First-principles data

compound	space group	case	method	remark	result	experiment
H2NiO2	P-3m1	-	r2SCAN+rVV10	-	V/N 7 Å3/atom	volume 7.80 Å³/atom (293 K, diffraction)
rhombohedral NbReS2Se2	R3m, rhombohedral	-	PET-OMAD-S (machine-learned potential)	doubtful: it includes the strain energy of another functional's geometry	formation energy from the elements -0.6 eV per atom	-
trigonal CdZn5S6	P3m1, trigonal	+3% biaxial strain in the (0001) plane, other dimensions held	Stillinger-Weber (force field)	-	strain energy Es 21.26 meV atom⁻¹; average in-plane stress (tensile positive) 5.445 GPa	-
orthorhombic NbWO4	Cmmm, orthorhombic	-0.8% biaxial strain in the (100) plane	PBE	-	N(E) within ~0.2 eV of EF 0.493 states/eV per atom; strain energy Es 2.620 meV atom⁻¹; average in-plane stress (tensile positive) -5.053 GPa	-
orthorhombic FePdNi	Imm2, orthorhombic	-3% uniaxial strain along [010]	EAM (force field)	-	strain energy Es 1.278 meV atom⁻¹; uniaxial stress σ (positive in tension) -0.890 GPa	-
orthorhombic Fe4CoNi	Amm2, orthorhombic	+2.25% shear strain between [010] and [100]	r2SCAN	-	net magnetic moment μ 2.3 μB per atom	-
monoclinic ordered SnS1.75Se0.25	Pm, monoclinic	-1.5% uniaxial strain along [100]	PBE+D3(BJ)	-	V/N 23 Å3/atom	-
GaAlN2	P3m1	+1% biaxial strain in the (0001) plane	GW (G0W0@PBE)	-	calculated Eg 3.8 eV	-
monoclinic Sr2ScTaO6	C2/c, monoclinic	+1.5% biaxial strain in the (001) plane, other dimensions held	PBE0	-	calculated Eg 5.8 eV	-
β-trisilicon tetranitride	-	+1% biaxial strain in the (11-20) plane	PBEsol	-	lattice strain Δd/d0 of the (11-20) planes -0.741 %	-
Mn3NiN	Pm-3m	-	rSCAN	-	V/N 10 Å3/atom	-
orthorhombic LiAlNb2O6	Pmm2, orthorhombic	at 6 GPa	PBEsol	-	V/N 11 Å3/atom	-
tetragonal InSb (indium(III) antimonide)	P4/mmm, tetragonal	started as Cmmm	r2SCAN	-	crystallographic density Dx 7.110 g/cm3; avg. NN distance rNN 3.343 Å; unit-cell parameter a 3.343 Å; cell length c 4.945 Å; minimum nearest-neighbour distance for In 3.343 Å	InSb (cubic, F-43m): density 5.775 g/cm³ (300 K)
monoclinic Y3V8MnGe10	Cm, monoclinic	-	PBE	-	unit-cell parameter a 18.70 Å; b-axis length 5.234 Å; cell length c 7.966 Å; β angle of the conventional unit cell 115.0 deg	-
tetragonal BaSrHf2O6	P4/mmm, tetragonal	+3% biaxial strain in the (001) plane	HSE06@PBE	-	calculated Eg 5.2 eV	-
Pb2AlNbO6	Pmm2	-	LDA	doubtful	electron band mass 0.86 m_e	-
PbTi2SnO6	P4/mmm	at 1.5 GPa	TPSS	-	orientationally averaged effective hole mass (harmonic average) 0.389 m_e	-
tetragonal Ca3CoO4F	I4/mcm, tetragonal	-	PBE+U	-	unit-cell parameter a 6.421 Å; cell length c 11.13 Å	-
SrHfTe6	-	ultrathin sheet	PBE	-	lowest optical phonon frequency at Γ (imaginary shown as negative) 20.17 cm⁻¹	-
CrCl3 (chromium trichloride)	-	ultrathin sheet, +3% biaxial strain in its plane	LDA	-	net magnetic moment μ 0.8 μB per atom	-
hexagonal Ti2NBr	P-6m2, hexagonal	-2% biaxial strain in the (0001) plane	PBEsol	-	calculated Eg 0.0 eV	-
orthorhombic SnZrGe2O8	Pmm2, orthorhombic	-	HSE06@PBE	-	calculated lowest direct bandgap 2.276 eV	-
SrCaSn2O6	Fm-3m	at 2.5 GPa	PBE	doubtful	orientationally averaged effective hole mass (harmonic average) 0.986 m_e	-
orthorhombic CrTaO4 (chromium(III) tantalate)	Cmmm, orthorhombic	-	MACE-MPA-0 (machine-learned potential)	-	V/N 11 Å3/atom	-